First-principles data

PBE gives YCrO3 in #167 a magnetic moment of 0.00 μB per atom.
r2SCAN predicts that MoAl in Cmmm (+4.5% uniaxial strain along [100], other dimensions held) (remark: without LO-TO splitting) has a highest zone-center phonon of 338 cm⁻¹.
r2SCAN+D3(BJ) predicts that Ag2O3 in #224 has a calculated band gap of 0.00 eV.
PBE+U gives Li2CoCrO4 in #74 a formation energy of -2.08 eV per atom.
Measurements on HfO2 (P21/c) find a volume of 11.53 Å³/atom (diffraction). PET-OMat-S (machine-learned potential) gives HfO2 in P42/nmc a volume of 11.2 Å³ per atom.
PBEsol predicts that a 2D sheet of PdTaNbS6 (ε_xx = +6%, other strain components zero, x ∥ shortest lattice vector) has a work function of 5.96 eV.
PET-OMat-S (machine-learned potential) predicts that Co2Ge in #62 ((010) in-plane biaxial strain of -1%) has a volume of 11.5 Å³ per atom.
In experiments on Ag2CoAlF7 (Imma), a = 7.252, b = 10.16, c = 7.601 Å (powder, on the paper's own axes). PBE+U predicts that Ag2CoAlF7 in Imma has a lattice constant a of 7.337 Å, a lattice constant b of 10.24 Å and a lattice constant c of 7.798 Å.
PBEsol predicts that wurtzite InSb in #186 (under +0.75% shear between [0001] and [11-20]) has a lowest optical phonon at the zone centre (negative if imaginary) of 28.35 cm⁻¹.
PBE+U predicts that KCr3Si2O9 in #63 has a largest spin moment on one atom of 2.900 μB.
Measurements on AgF (Fm-3m) find a = 4.92 Å (cF8) and a density of 7.076 g/cm³ (293 K). PBEsol predicts that rock-salt AgF has a lattice constant a of 4.880 Å, a density of 7.249 g/cm³ and a mean distance to the nearest neighbour of 2.440 Å.
In experiments on unstrained Sc2O3 (cubic, Ia-3), the band gap is 6.0 eV. PBE predicts that Sc2O3 in R3m (-1.2% uniaxial strain along [11-20]) has a calculated band gap of 2.96 eV.
PBE predicts that MgMn6P4 in #38 has a largest spin moment on one atom of 1.990 μB.
r2SCAN predicts that InScO3 in #156 ((11-20) in-plane biaxial strain of +1.2%) has an electron effective mass of 0.36 electron masses.
PBE predicts that GaAl2N3 in Cm (Cm order with 50% unlike pairs) has a formation energy of -1.06 eV per atom.
vdW-DF predicts that VWS2Se2 in #187 has a magnetic moment of 0.11 μB per atom.